First-principles data

| Crystal | Symmetry | Case | measured | Method | Remark | Result |
|---|---|---|---|---|---|---|
| HAlO2 | Cmc21 | - | - | PBE+D3(BJ) | - | static ε_r 7.7 |
| Mn2GaAlGe2 | No. 99 | - | - | r²SCAN | - | electronic DOS g(E_F) 0.306 states/eV per atom; spin polarization near the Fermi level 42.96 %; maximum local spin moment 2.517 μ_B |
| hcp Rh | - | - | - | AM05 | doubtful | DOS near E_F (about ±0.2 eV) 1.718 states/eV per atom |
| rutile SnO2 | - | at 5 GPa | SnO2 (P42/mnm) at ambient pressure: shear modulus 98 GPa (polycrystal, ultrasonic), Young's modulus 233 GPa, C13 155.5 GPa (single crystal), C33 449.6 GPa (single crystal); SnO2 (cassiterite (rutile structure), P42/mnm) at ambient pressure: C11 261.7 GPa (298 K), C12 177.2 GPa (298 K) | rigid-ion Morse (force field) | - | Voigt–Reuss–Hill shear modulus 120.5 GPa; polycrystalline Young's modulus (Hill) 309.2 GPa; elastic constant C11 326.5 GPa; elastic constant C12 215.7 GPa; elastic constant C13 151.5 GPa; elastic constant C33 449.9 GPa |
| Co2NiC | No. 121 | - | - | GGA-PBE | - | heat of formation 0.28 eV atom⁻¹ |
| HfTi5N6 | No. 2 | -2.4% biaxial strain in the (100) plane | - | GGA-PBE | doubtful: it relaxed to a cell whose proportions differ from the given one's by over 8% | DOS near E_F (about ±0.4 eV) 0.393 states/eV per atom; total energy per atom referenced to zero strain 24.84 meV atom⁻¹; average in-plane normal stress (+ tensile, − compressive) -17.79 GPa |
| P2TaNbO8 | Pm | - | - | GGA-PBE | - | heat of formation -1.98 eV atom⁻¹ |
| ScSb3Se3Te3 | No. 8 | - | - | PBE+D3(BJ) | - | unit cell dimension a 14.03 Å; b lattice parameter 3.997 Å; cell length c 10.15 Å; calculated density 6.009 g/cm3; average nearest-neighbour interatomic distance 2.763 Å; lattice parameter β (conventional cell) 91.89 deg |